Simulation summary

When LuCoGe [Pnma] is calculated with DFT-r2SCAN, the magnetic moment is 0.00 μ_B/atom.
When rhombohedral Bi2S2Te [R-3m, rhombohedral] is calculated with HSE06+D3, the magnetic moment is 0.00 μ_B/atom.
When orthorhombic barium tetratitanate [Pmmn, orthorhombic] is calculated with DFT-r2SCAN, the magnetic moment is 0.00 μ_B/atom.
We ran DFT-r2SCAN on orthorhombic hafnium monoboride [Cmcm, orthorhombic] and found that its magnetic moment is 0.00 μ_B/atom.
When cubic NbSnTi2 [Fm-3m, cubic] is calculated with DFT-r2SCAN (remark: the magnetic order is undecided), the magnetic moment is 0.00 μ_B/atom.
When Dy3Ga4 [Immm] is calculated with DFT-r2SCAN (remark: 4f moments left out; the magnetic order is undecided), the magnetic moment is 0.09 μ_B/atom.
When Fe4CoB2P [I4/mcm] is calculated with DFT-r2SCAN, the magnetic moment is 1.18 μ_B/atom. As measured, Fe4CoB2P (alloy, tetragonal Cr5B3 type, I4/mcm) has a saturation moment per atom of 0.8387 μB (5 K, SQUID magnetometry).
When tetragonal Mg3Te4Zn [I-42m, tetragonal] is calculated with DFT-r2SCAN, the magnetic moment is 0.00 μ_B/atom.